First-principles data

crystal  symmetry  case  observed  theory  remark  result
BaCa2La  P4/mmm  -  -  GGA-PBEsol  -  average DOS within approximately ±0.2 eV of the Fermi level 1.349 states/eV per atom; mean Fermi velocity ⟨vF⟩ 2.109 10⁵ m/s; GH 10.15 GPa; VRH Young's modulus 25.49 GPa; elastic constant C11 26.11 GPa; elastic constant C12 11.80 GPa
YZrIr2Al  I-4m2  -  -  GGA-PBEsol  -  heat of formation -0.80 eV/atom
ZrAu3  P63/mmc  -  -  HSE  -  heat of formation -0.41 eV/atom
AuSn2  R-3m  -  AuSn2 (Pbca): volume = 23.88 Å³/atom (diffraction)  LDA  -  average volume per atom 24.2 Å^3/atom
CuAg  I41/amd  -  -  r²SCAN  -  product of resistivity and electron mean free path in the ab plane 7.673 10⁻¹⁶ Ω m²; c-axis resistivity scaling figure of merit (ρ0λ) 7.596 10⁻¹⁶ Ω m²
BeZnS2  Pmc21  -  -  PBEsol+U  -  average volume per atom 16.2 Å^3/atom
Te2O2I7Br  P1  -  -  rVV10  -  calculated E_gap 1.37 eV
VFe4AlSi2  R-3m  -  -  SevenNet-l3i5 (machine-learned potential)  without LO-TO splitting  highest phonon wavenumber at q = 0 (without LO–TO splitting) 349 cm-1
NbNiPt  C2/c  +4.5% biaxial strain in the (001) plane  -  GGA-PBEsol  -  average DOS within approximately ±0.2 eV of the Fermi level 0.717 states/eV per atom; E_strain 73.33 meV atom⁻¹; average in-plane normal stress (+ tensile, − compressive) 16.57 GPa
A15 Mo3Sn  Pm-3n  -  -  LDA  -  calculated E_gap 0.00 eV
Hg2SSe  P3m1  -  -  SCAN+rVV10  -  average volume per atom 27.1 Å^3/atom
fluorite-type PtAl2  -  -  volume = 17.20 Å³/atom (diffraction)  EAM (force field)  -  average volume per atom 16.9 Å^3/atom